DFT results

| formula | space group | system | theory | remark | result | experiment |
|---|---|---|---|---|---|---|
| ordered In0.75Al0.25N | #6 | - | PBE | - | avg. distance from In to its 4 NNs 2.172 Å | - |
| WC-type NbN | #187 | (11-20) surface plane, thickness t = 10.3 Å | PBE | - | work function 3.6 eV | NbN (phase not stated): work function 3.92 eV |
| Ga4TeSe2S | #156 | neutral point defect V_Ga (site 2 of 4), 32-atom supercell, elemental reference states | MACE-MPA-0+D3(BJ) (machine-learned potential) | - | E_f 1.3 eV | - |
| CaMg3H8 | #71 | neutral point defect V_Mg (site 2 of 2), 24-atom supercell, elemental reference states | PBEsol | - | E_f 3.1 eV | - |
| FeSi-type RuSi | - | (001) surface plane, thickness t = 9.4 Å | PBE+D2 | doubtful: it includes the strain energy of another functional's geometry | surface energy σ 2.8 J m-2 | - |
| B2 NiAl | Pm-3m | - | PBEsol | - | lattice parameter along the a axis 2.863 Å; theoretical density 6.064 g/cm³; ⟨d_NN⟩ 2.479 Å; closest atom–atom distance 2.479 Å | a = 2.887 Å (B2), density 5.88 g/cm³ (polycrystal, 99.5% dense, field-sintered) |
| Sb3V3N8 | #146 | point defect Ge_N (next to 3 V), on 1 of 16 sublattice sites | PBE | - | total spin moment per cell 0.925 Bohr magnetons; largest on-site spin moment 0.180 Bohr magnetons | - |
| 3R-MoSe2 | - | atomically thin sheet, 2L | rVV10 | doubtful | ionization energy 5.1 eV | - |
| Y2O3 | #167 | (0001) surface plane, thickness t = 7.6 Å | HSE06@PBE | - | computed smallest valence-to-conduction band gap at the same k-point 4.346 eV | bulk Y2O3 (cubic, Ia-3): band gap 5.6 eV |
| ordered HgS0.5Te0.5 | #156 | (11-20) surface plane, thickness t = 4.4 Å | MACE-MPA-0 (machine-learned potential) | - | surface energy σ 0.0 J m-2 | - |
| GeBiTe2 | #166 | (11-20) surface plane, thickness t = 8.3 Å | BLYP | doubtful: it includes the strain energy of another functional's geometry | surface energy σ 0.0 J m-2 | - |
| HfGeO4 | #65 | (100) surface plane, thickness t = 9.7 Å | LDA | - | ⟨d_NN⟩ 1.890 Å; slab thickness between the outermost nuclei 9.054 Å; closest atom–atom distance 1.788 Å | - |
| Zr2NbCN2 | Cm | - | PET-MAD-S 1.6 (machine-learned potential) | - | atomic volume 13 A^3/atom | - |
| AgAl | P-6m2 | - | PBEsol | - | lattice parameter along the a axis 2.940 Å; c 4.336 Å; theoretical density 6.901 g/cm³; ⟨d_NN⟩ 2.753 Å; closest atom–atom distance 2.753 Å | - |
| ordered Sn0.5Si0.5O2 | #20 | neutral point defect Si_Sn, 24-atom supercell, elemental reference states | PET-OMat-S (machine-learned potential) | - | E_f -4.4 eV | - |
| ordered ThSi0.5Ge0.5 | #26 | (010) surface plane, thickness t = 5.9 Å | r2SCAN | - | ⟨d_NN⟩ 2.826 Å; slab thickness between the outermost nuclei 4.109 Å; closest atom–atom distance 2.693 Å | - |
| chi-WCo3 | - | neutral point defect O_i, simulation box of 24 atoms | PBE | - | average DOS within approximately ±0.4 eV of the Fermi level 0.855 states/eV per atom; DOS spin polarization near E_F -4.64 %; total spin moment per cell 4.672 Bohr magnetons; largest on-site spin moment 0.522 Bohr magnetons | - |
| Al | - | slab model of the (111) surface, roughly 12 angstroms thick | PBE | - | lattice parameter along the a axis 2.858 Å; ⟨d_NN⟩ 2.858 Å; thickness t measured between outermost atomic centres 9.425 Å | - |
| BiSb3Te6 | #8 | atomically thin sheet, 1 monolayer | PBE+D3(BJ) | - | ⟨d_NN⟩ 3.018 Å; thickness t measured between outermost atomic centres 7.470 Å; lattice parameter along the a axis 4.267 Å; b 7.398 Å | - |
| Ge2SiC | #31 | (100) surface plane, thickness t = 4.6 Å | PBEsol | - | work function 4.9 eV | - |
| Cd2AsI | P3m1 | - | PBE+D3(BJ)+SOC | - | computed E_g 0.0 eV | - |
| rhombohedral Al4C3 | - | - | PET-MAD-S 1.6 (machine-learned potential) | - | atomic volume 12 A^3/atom | volume 11.42 Å³/atom (diffraction) |
| ScAlN2 | C2/m | (010) surface, 6.0 Å film | PBEsol | - | ⟨d_NN⟩ 1.940 Å; slab thickness between the outermost nuclei 4.824 Å; closest atom–atom distance 1.861 Å | - |
| Sr3CdIrO6 | #167 | - | PBE | doubtful: it includes the strain energy of another functional's geometry | ΔE_f -2.1 eV/atom | - |